r2SCAN meta-GGA run on Y17Ir6AsO36 (space group P1), (001) surface (remark: may be polar) finished: specific surface energy = 1.21 J/m²
r2SCAN meta-GGA run on BaSc2O4 (space group C2/c) finished: cell volume per atom = 14.0 Å³/atom [observed: volume 14.05 Å³/atom (diffraction)]
r2SCAN meta-GGA run on orthorhombic dichromium boride, (012) facet finished: specific surface energy = 3.29 J/m²
r2SCAN meta-GGA run on Pr3ScCo8Sb8 (space group P4/mmm) (remark: 4f moments left out; the magnetic order is undecided) finished: largest atomic magnetic moment = 1.05 Bohr magnetons, magnetization = 0.00 T, abs((N_↑ − N_↓)/(N_↑ + N_↓)) at EF = 7 %, FM stabilisation energy against the most favourable competing order = -4 meV per magnetic atom